First-principles data

DD-r²SCANH with spin-orbit coupling predicts that double perovskite Cs2AgInBr6 in Fm-3m has a calculated Eg of 2.36 eV. Measurements on it find an optical gap of 2.36 eV (powder, diffuse reflectance).

HSE06 gives ZrNCl in P4/nmm a calculated Eg of 3.36 eV. As measured, ZrNCl (R-3m) has a band gap of 3.0 eV.